| compound | space group | functional | VRH Poisson's ratio | longitudinal sound velocity vl (polycrystalline) [km s⁻¹] | polycrystalline transverse sound velocity [km s⁻¹] | θD^el [K] | experimental value |
|---|---|---|---|---|---|---|---|
| MgZrIrRh | F-43m | hybrid DFT (HSE06) | 0.299 | 5.265 | 2.820 | 371.8 | - |
| Ti6PdIn | Pm-3 | DFT-PBEsol | 0.325 | 5.604 | 2.854 | 374.7 | - |
| rock-salt LiBr | Fm-3m | PET-OMAD-S (machine-learned potential) | 0.237 | 3.894 | 2.287 | 279.0 | Poisson's ratio = 0.256 (298 K, isotropic value quoted from compiled elastic data), longitudinal speed of sound = 3.62 km/s (298 K), transverse speed of sound = 2.07 km/s (at 298 K), Debye temperature = 340 K |
| AlAuMoTi | Pmmm | DFT-PBEsol | 0.320 | 5.305 | 2.727 | 366.2 | - |